With PBEsol, we obtain for orthorhombic Cs₂CdS₂ (Ibam) (+0.8% biaxial strain in the (010) plane) a static εr of 10.0.
With r2SCAN, we obtain for Ti3Pt (Pm-3n) (+1% biaxial strain in the (111) plane) a mean atomic volume of 16.0 Å³ per atom. In the lab, unstrained Ti3Pt (Pm-3n) shows a volume of 15.91 Å³/atom (diffraction).
Calculations on tetragonal Fr₂RbH₃ (I4/mmm) with PBEsol yield an elastic constant C13 of 2.26 GPa, an elastic constant C33 of 26.43 GPa, an elastic constant C44 of 5.93 GPa, a Hill-averaged Poisson ratio of 0.190, an aggregate compressional wave velocity VP of 2.058 km/s and an aggregate shear-wave velocity VS of 1.273 km/s.
With HSE06, we obtain for monoclinic Cs₂TeSOF₄ (Cm) a calculated direct band gap of 3.485 eV.
With PBEsol, we obtain for monoclinic Rb₂AgTlI₄ (P2/m) (remark: doubtful) a directionally averaged hole effective mass (harmonic mean) of 1.681 m_0.
Calculations on trigonal CsIrTe₂ (P3̄m1) with HSE06 yield a calculated direct band gap of 1.950 eV, a G_Hill of 29.94 GPa, a modulus of elasticity (Hill average) of 74.97 GPa, an elastic constant C11 of 111.2 GPa, an elastic constant C12 of 34.51 GPa and an elastic constant C13 of 25.25 GPa.
Calculations on La2Ni3PdAs4 (C222) with HISS+SOC yield a mean atomic volume of 17.4 Å³ per atom.
With GAM, we obtain for orthorhombic Ti₂N₂O (Cmc2₁) a Debye temperature ΘD from the average sound velocity of 444.1 K.
With DD-RSH-CAM, we obtain for cubic MnTiF₆ (Fm3̄m) (-1% uniaxial strain along [111]) a calculated bandgap of 8.38 eV.
With BEEF-vdW, we obtain for rhombohedral MgHgSeTe (R3m) a formation enthalpy of -0.57 eV/atom.
Calculations on LaSeO3F (P-1) (-1.5% uniaxial strain along [001]) with r2SCAN yield a mean atomic volume of 19.3 Å³ per atom.
Calculations on triclinic H₂GaBr₅ (P1) with rVV10 yield a directionally averaged hole effective mass (harmonic mean) of 1.105 m_0, a G_Hill of 5.74 GPa, a modulus of elasticity (Hill average) of 14.32 GPa and a Hill-averaged Poisson ratio of 0.247.
Calculations on orthorhombic WAlO₄ (Cmmm) (+3.6% biaxial strain in the (010) plane) with HSE06 (remark: without LO-TO splitting) yield a highest phonon wavenumber at q = 0 (without LO–TO splitting) of 836 cm⁻¹.
Calculations on trigonal MgMn₂P₂ (P3̄m1) with PBEsol yield an aggregate shear-wave velocity VS of 3.017 km/s and a Debye temperature ΘD from the average sound velocity of 414.2 K.
With PET-OMAD-S (machine-learned potential), we obtain for Ga3B2Bi5 (I-4m2) a bulk modulus K of 52 GPa.
Calculations on rhombohedral Pb₃Sn₂Se₄Te (R3m) with mBEEF (remark: doubtful: it includes the strain energy of another functional's geometry) yield a formation enthalpy of -0.41 eV/atom.